Computed values

compound	space group	case	theory	result	expt.
Ga₂AlP₂As	I-4m2	Ga-site Sn (SnGa), site fraction 1/10	PBEsol	lattice constant a 3.927 Å; lattice constant c 16.66 Å; mean distance from the doped site to its 4 nearest neighbours 2.571 Å; change in volume per atom 1.781 %	-
CsLiH₄SO₅	Cm	-	PBE	lattice constant a 12.14 Å; lattice constant b 5.749 Å; lattice constant c 4.792 Å	a = 11.927, b = 5.67, c = 4.828 Å (diffraction structure determination, on the paper's own axes)
ordered Mg₀.₅Zn₀.₅O	Cm	Mg-site Cu (CuMg) (site 4 of 4), site fraction 1/8	r2SCAN	lattice constant a 21.26 Å; lattice constant b 3.283 Å; lattice constant c 5.582 Å; mean distance from the doped site to its 4 nearest neighbours 1.985 Å; change in volume per atom -0.171 %	-
Mg₆N₂PSb	P4/mmm	N-site O (ON), 10% O-doped	PBEsol	lattice constant a 4.250 Å; lattice constant c 8.499 Å; mean distance from the doped site to its 6 nearest neighbours 2.164 Å; change in volume per atom 0.194 %	-
HfZrTaSe₆	-	two-dimensional structure	PBEsol	lattice constant a 3.613 Å; lattice constant b 18.82 Å; height between the outermost atoms 3.260 Å	-
beta-LiAl	Fd-3m	Ag substituting for Li, 1 in 16	PBE	lattice constant a 6.362 Å; mean distance from the doped site to its 8 nearest neighbours 2.747 Å; change in volume per atom 0.393 %	-
tetragonal SrTiO₃	-	-	PBE	lattice constant a 5.557 Å; lattice constant c 7.897 Å	a = 5.511, c = 7.796 Å (diffraction)
TaNb₆N₇	P-6m2	N-site F (FN) (site 2 of 4), 4.76% F-doped	PBE	lattice constant a 2.961 Å; lattice constant c 20.33 Å; mean distance from the doped site to its 6 nearest neighbours 2.341 Å; change in volume per atom 0.835 %	-
VSnS₂Se₂	C2/m	-	PBE+D3(BJ)	lattice constant a 12.71 Å; lattice constant b 3.490 Å; lattice constant c 6.484 Å; density 5.094 g/cm³; mean distance to the nearest neighbour 2.472 Å; β of the conventional cell 117.4 °	-
alpha-Cs₃Sb₂Cl₉	P321	Cl-site Se (SeCl) (5-fold site), site fraction 1/18	PBEsol	lattice constant a 7.588 Å; lattice constant c 9.157 Å; mean distance from the doped site to its 2 nearest neighbours 2.651 Å; change in volume per atom -0.399 %	-
YBiO₄	I4₁/amd	Y-site Lu (LuY), site fraction 1/4	r2SCAN	lattice constant a 7.284 Å; lattice constant c 6.986 Å; mean distance from the doped site to its 8 nearest neighbours 2.357 Å; change in volume per atom -0.919 %	-
Ba2ScTaO6	Pmm2	-	PBE	lattice constant a 4.133 Å; lattice constant b 8.404 Å; lattice constant c 4.171 Å	-
B1 BaO	-	-	PBE	lattice constant a 5.574 Å; density 5.882 g/cm³; mean distance to the nearest neighbour 2.787 Å; mean distance from Ba to its 6 nearest neighbours 2.787 Å	a = 5.523 Å (face-centred cubic), density 6.001 g/cm³ (rock salt, 296 K, X-ray density)
cubic ZrOS	-	S-site N (NS), site fraction 1/8	PBEsol	lattice constant a 5.653 Å; mean distance from the doped site to its 11 nearest neighbours 2.804 Å; change in volume per atom -1.311 %	-
Ta₂NbSi₆	C222	-	PBE	lattice constant a 4.807 Å; lattice constant b 8.329 Å; lattice constant c 6.600 Å	-
Ga2AlAs3	P2	Si substituting for As (next to 2 Al and 2 Ga), 1 in 12	PBE	lattice constant a 5.741 Å; lattice constant b 5.743 Å; lattice constant c 9.148 Å; mean distance from the doped site to its 4 nearest neighbours 2.445 Å; change in volume per atom -0.038 %	-
MgCd2ZnS4	P3m1	Ga substituting for Zn, 1 in 4	PBEsol	lattice constant a 4.039 Å; lattice constant c 13.07 Å; mean distance from the doped site to its 4 nearest neighbours 2.466 Å; change in volume per atom 1.158 %	-
Sc₃InGa₂N₆	Cm	N-site C (CN) (next to 1 Ga and 5 Sc), site fraction 1/12	r2SCAN	lattice constant a 16.28 Å; lattice constant b 3.164 Å; lattice constant c 5.468 Å; mean distance from the doped site to its 6 nearest neighbours 2.239 Å; change in volume per atom 1.073 %	-
PdAl₂	Fm-3m	-	r2SCAN	lattice constant a 5.900 Å	-
cubic Laves phase NbCr₂	-	Cr-site Mo (MoCr), site fraction 1/16	PBE	lattice constant a 6.981 Å; mean distance from the doped site to its 6 nearest neighbours 2.525 Å; change in volume per atom 1.502 %	-
AlBNP	P-6m2	-	PBE+D3(BJ)	lattice constant a 3.157 Å; lattice constant c 6.515 Å; density 2.445 g/cm³; mean distance to the nearest neighbour 1.823 Å; mean distance from Al to its 3 nearest neighbours 1.823 Å	-
LaC₂	Fmmm	-	r2SCAN	lattice constant a 5.590 Å; lattice constant b 5.594 Å; lattice constant c 6.575 Å; density 5.262 g/cm³; mean distance to the nearest neighbour 1.739 Å; mean distance from C to its nearest neighbour 1.287 Å	LaC2 (CaC2 type, I4/mmm): density 5290 kg/m³
WTiSe₄	P-6m2	W-site Sc (ScW), site fraction 1/4	rev-vdW-DF2	lattice constant a 3.441 Å; lattice constant c 12.74 Å; mean distance from the doped site to its 6 nearest neighbours 2.648 Å; change in volume per atom 2.227 %	-
Hf₂ZrSeS₅	-	two-dimensional structure	PBEsol	lattice constant a 6.280 Å; lattice constant b 10.88 Å; height between the outermost atoms 3.063 Å	-
BaSi6N8	Imm2	C substituting for N (site 1 of 3), 12.5% C	r2SCAN	lattice constant a 8.015 Å; lattice constant b 9.358 Å; lattice constant c 4.907 Å; mean distance from the doped site to its 3 nearest neighbours 1.825 Å; change in volume per atom 2.459 %	-
RuCoAl₂	R-3m	Co-site Pd (PdCo), site fraction 1/8	r2SCAN	lattice constant a 4.132 Å; lattice constant c 20.27 Å; mean distance from the doped site to its 14 nearest neighbours 2.722 Å; change in volume per atom 1.201 %	-
HfTiCSi	Pmc21	S substituting for C, 1 in 8	PBE	lattice constant a 3.413 Å; lattice constant b 4.805 Å; lattice constant c 6.635 Å; mean distance from the doped site to its 2 nearest neighbours 2.403 Å; change in volume per atom 2.667 %	-
InBP₂	P3m1	In-site Si (SiIn), 25% Si-doped	PBE	lattice constant a 3.582 Å; lattice constant c 6.324 Å; mean distance from the doped site to its 4 nearest neighbours 2.315 Å; change in volume per atom -4.303 %	-
Hf₂Zr₂C₃	R3m	-	PBEsol	lattice constant a 3.288 Å; lattice constant c 31.96 Å	-
Ba₂PbTiO₆	Cm	-	PBE	lattice constant a 8.298 Å; lattice constant b 8.298 Å; lattice constant c 4.366 Å	-
In4AlP5	Cm	-	PBE	lattice constant a 7.173 Å; lattice constant b 4.142 Å; lattice constant c 17.08 Å	-
Ba₂SnTiO₆	P4mm	O-site N (NO) (next to 2 Sn), site fraction 1/24	PBE	lattice constant a 5.793 Å; lattice constant c 4.221 Å; mean distance from the doped site to its 2 nearest neighbours 2.121 Å; change in volume per atom 0.511 %	-